First-principles data

## C15 Co₂Nb, -1.5% biaxial strain in the (110) plane
PBE results
mass density: 9.405 g/cm3
nearest-neighbor distance averaged over all atoms: 2.477 angstrom
minimum first-shell coordination distance d_min of Nb: 2.734 angstrom
distance from Nb to its farthest first-shell neighbor: 2.906 angstrom
out-of-plane strain ε⊥ for the (110) orientation: 1.197 %

## ZrGe₃O₈ (P4̄m2, no. 115)
PBE results
mass density: 5.124 g/cm3
nearest-neighbor distance averaged over all atoms: 1.913 angstrom
a-axis length: 3.804 angstrom
cell length c: 9.790 angstrom
average distance from the Ge site to its 6 nearest neighbors: 1.928 angstrom

## Ta₂Si₃C₅ (R3m, no. 160)
PBE results
mass density: 6.978 g/cm3
nearest-neighbor distance averaged over all atoms: 1.954 angstrom
a-axis length: 3.205 angstrom
cell length c: 40.61 angstrom
average distance from the Ta site to its 4 nearest neighbors: 2.073 angstrom

## GaAl₂P₂As (P3m1, no. 156)
PBEsol results
mass density: 3.411 g/cm3
nearest-neighbor distance averaged over all atoms: 2.377 angstrom
a-axis length: 3.909 angstrom
cell length c: 9.588 angstrom
average distance from the Al site to its 4 nearest neighbors: 2.403 angstrom

## B₃N₂As (P6̄m2, no. 187)
r2SCAN+rVV10 results
mass density: 3.048 g/cm3
nearest-neighbor distance averaged over all atoms: 1.667 angstrom
a-axis length: 2.887 angstrom
cell length c: 20.44 angstrom
average distance from the As site to its 3 nearest neighbors: 1.667 angstrom

## InN (F-43m), -1.6% biaxial strain in the (001) plane
PBEsol results
mass density: 7.009 g/cm3
nearest-neighbor distance averaged over all atoms: 2.149 angstrom
minimum first-shell coordination distance d_min of N: 2.149 angstrom
distance from N to its farthest first-shell neighbor: 2.149 angstrom
out-of-plane strain ε⊥ for the (001) orientation: 2.117 %
lab value: unstrained InN (cubic, F-43m): density 6.97 g/cm³ (X-ray)

## nickel gallate (I4/mmm, no. 139)
r2SCAN results
mass density: 5.976 g/cm3
nearest-neighbor distance averaged over all atoms: 1.814 angstrom
a-axis length: 3.785 angstrom
cell length c: 10.17 angstrom
average first-shell bond length around the Ga site: 1.755 angstrom

## strontium zirconate (Imma, no. 74)
PBE results
mass density: 5.302 g/cm3
nearest-neighbor distance averaged over all atoms: 2.193 angstrom
a-axis length: 5.869 angstrom
length of lattice vector b: 8.239 angstrom
cell length c: 5.876 angstrom
average distance from the Zr site to its 6 nearest neighbors: 2.111 angstrom
lab value: SrZrO3 (Pnma): density 5.45 g/cm³

## AlBiSc₂O₆ (R3, no. 146)
LDA results
mass density: 6.273 g/cm3
nearest-neighbor distance averaged over all atoms: 1.986 angstrom
a-axis length: 5.344 angstrom
cell length c: 13.54 angstrom
average distance from the Bi site to its 6 nearest neighbors: 2.377 angstrom

## ZnSnN2 (Pm)
r2SCAN results
mass density: 6.481 g/cm3
nearest-neighbor distance averaged over all atoms: 2.039 angstrom
a-axis length: 5.482 angstrom
length of lattice vector b: 6.764 angstrom
cell length c: 5.862 angstrom
angle between the a and c axes of the conventional cell: 90.10 deg

## TaSiC₂ (P3m1, no. 156)
r2SCAN results
mass density: 8.092 g/cm3
nearest-neighbor distance averaged over all atoms: 1.887 angstrom
a-axis length: 3.122 angstrom
cell length c: 17.00 angstrom
average first-shell bond length around the Ta site: 2.145 angstrom

## CSi9 (R3m)
PBE results
mass density: 2.382 g/cm3
nearest-neighbor distance averaged over all atoms: 2.227 angstrom
a-axis length: 3.729 angstrom
cell length c: 45.97 angstrom
average distance from the C site to its 4 nearest neighbors: 2.148 angstrom

## lanthanum iodide (P6₃/m, no. 176)
r2SCAN results
mass density: 5.250 g/cm3
nearest-neighbor distance averaged over all atoms: 3.299 angstrom
a-axis length: 9.054 angstrom
cell length c: 4.630 angstrom
average distance from the I site to its 11 nearest neighbors: 3.821 angstrom
lab value: LaI3 (Cmcm): density 5.63 g/cm³

## NbZrPb₂O₆ (P4/mmm, no. 123)
PBEsol results
mass density: 8.427 g/cm3
nearest-neighbor distance averaged over all atoms: 2.197 angstrom
a-axis length: 4.091 angstrom
cell length c: 8.177 angstrom
average distance from the Zr site to its 6 nearest neighbors: 2.064 angstrom

## Zn₃Hg₂CdSe₆ (Cm, no. 8)
PBEsol results
mass density: 6.436 g/cm3
nearest-neighbor distance averaged over all atoms: 2.508 angstrom
a-axis length: 21.74 angstrom
length of lattice vector b: 4.136 angstrom
cell length c: 6.793 angstrom
angle between the a and c axes of the conventional cell: 90.05 deg

## In₂LaN₃ (P3̄m1, no. 164)
PBE results
mass density: 7.674 g/cm3
nearest-neighbor distance averaged over all atoms: 2.441 angstrom
a-axis length: 3.522 angstrom
cell length c: 8.269 angstrom
average distance from the La site to its 6 nearest neighbors: 2.521 angstrom

## PtHfSi (F4̄3m, no. 216)
PBEsol results
mass density: 12.13 g/cm3
nearest-neighbor distance averaged over all atoms: 2.614 angstrom
a-axis length: 6.036 angstrom
average distance from the Hf site to its 4 nearest neighbors: 2.614 angstrom

## CdKCsSe₂ (P4̄m2, no. 115)
PBEsol results
mass density: 4.298 g/cm3
nearest-neighbor distance averaged over all atoms: 2.998 angstrom
a-axis length: 4.907 angstrom
cell length c: 7.097 angstrom
average distance from the Cd site to its 4 nearest neighbors: 2.789 angstrom

## Al₂YTiO₆ (Imm2, no. 44)
PBE results
mass density: 4.754 g/cm3
nearest-neighbor distance averaged over all atoms: 1.934 angstrom
a-axis length: 5.268 angstrom
length of lattice vector b: 7.444 angstrom
cell length c: 5.108 angstrom
average distance from the Ti site to its 12 nearest neighbors: 2.616 angstrom

## Hg₂CaSb₂ (I4/mmm, no. 139)
PBEsol results
mass density: 8.143 g/cm3

## silver gallium telluride (R3m, no. 160)
rev-vdW-DF2 results
mass density: 7.086 g/cm3
nearest-neighbor distance averaged over all atoms: 2.820 angstrom
a-axis length: 4.258 angstrom
cell length c: 19.38 angstrom
average distance from the Ag site to its 6 nearest neighbors: 2.805 angstrom
lab value: AgGaTe2 (chalcopyrite, I-42d): density 6.05 g/cm³ (X-ray)

## WSTe (P-6m2)
PBE+D3(BJ) results
mass density: 9.299 g/cm3
nearest-neighbor distance averaged over all atoms: 2.570 angstrom
a-axis length: 3.308 angstrom
cell length c: 12.95 angstrom
average distance from the W site to its 6 nearest neighbors: 2.570 angstrom

## calcite-type AlBO3 (R-3c)
PBEsol results
mass density: 3.576 g/cm3
nearest-neighbor distance averaged over all atoms: 1.492 angstrom
a-axis length: 4.480 angstrom
cell length c: 13.75 angstrom
average distance from the Al site to its 6 nearest neighbors: 1.929 angstrom
lab value: a = 4.464, c = 13.745 Å (diffraction)

## B2 CoAl (Pm-3m), -2% biaxial strain in the (001) plane
PBE results
mass density: 6.275 g/cm3
nearest-neighbor distance averaged over all atoms: 2.454 angstrom
minimum first-shell coordination distance d_min of Co: 2.454 angstrom
distance from Co to its farthest first-shell neighbor: 2.454 angstrom
out-of-plane strain ε⊥ for the (001) orientation: 2.154 %
lab value: unstrained CoAl (Pm-3m): density 6.07 g/cm³ (pycnometric)

## Ti₂PbBaO₆ (P4/mmm, no. 123)
LDA results
mass density: 7.386 g/cm3
nearest-neighbor distance averaged over all atoms: 2.114 angstrom
a-axis length: 3.923 angstrom
cell length c: 7.832 angstrom
average distance from the Ti site to its 6 nearest neighbors: 1.960 angstrom

## Mn2PBr (P3m1)
rVV10 results
mass density: 4.097 g/cm3
nearest-neighbor distance averaged over all atoms: 2.380 angstrom
a-axis length: 3.929 angstrom
cell length c: 6.692 angstrom
average distance from the Br site to its 3 nearest neighbors: 2.629 angstrom

## Ca2SO (P4/mmm)
r2SCAN results
mass density: 2.796 g/cm3
nearest-neighbor distance averaged over all atoms: 2.669 angstrom
a-axis length: 3.775 angstrom
cell length c: 5.344 angstrom
average distance from the Ca site to its 6 nearest neighbors: 2.670 angstrom

## In₂TlLiC₂ (P6̄m2, no. 187)
PBEsol results
mass density: 7.321 g/cm3
nearest-neighbor distance averaged over all atoms: 2.214 angstrom
a-axis length: 3.532 angstrom
cell length c: 9.763 angstrom
average distance from the Li site to its 12 nearest neighbors: 2.573 angstrom

## AlLaK₂Te₄ (C2/m, no. 12)
PBEsol results
mass density: 4.617 g/cm3
nearest-neighbor distance averaged over all atoms: 3.065 angstrom
a-axis length: 16.41 angstrom
length of lattice vector b: 4.336 angstrom
cell length c: 7.734 angstrom
angle between the a and c axes of the conventional cell: 99.50 deg

## gallium(II) sulfide (I4/mcm, no. 140)
LDA results
mass density: 4.390 g/cm3
nearest-neighbor distance averaged over all atoms: 2.447 angstrom
a-axis length: 7.227 angstrom
cell length c: 5.896 angstrom
average first-shell bond length around the Ga site: 2.998 angstrom
lab value: GaS (hexagonal (lamellar), P63/mmc): density 3.86 g/cm³

## rock-salt titanium monoboride (Fm3̄m, no. 225)
PBE results
mass density: 4.189 g/cm3
nearest-neighbor distance averaged over all atoms: 2.266 angstrom
a-axis length: 4.531 angstrom
average distance from the B site to its 6 nearest neighbors: 2.266 angstrom
lab value: TiB (Pnma): density 4.56 g/cm³

## matlockite-type SrFCl (P4/nmm)
r2SCAN results
mass density: 3.967 g/cm3
nearest-neighbor distance averaged over all atoms: 2.698 angstrom
a-axis length: 4.127 angstrom
cell length c: 6.981 angstrom
average distance from the Sr site to its 4 nearest neighbors: 2.494 angstrom
lab value: a = 4.11 Å (E0_1 type)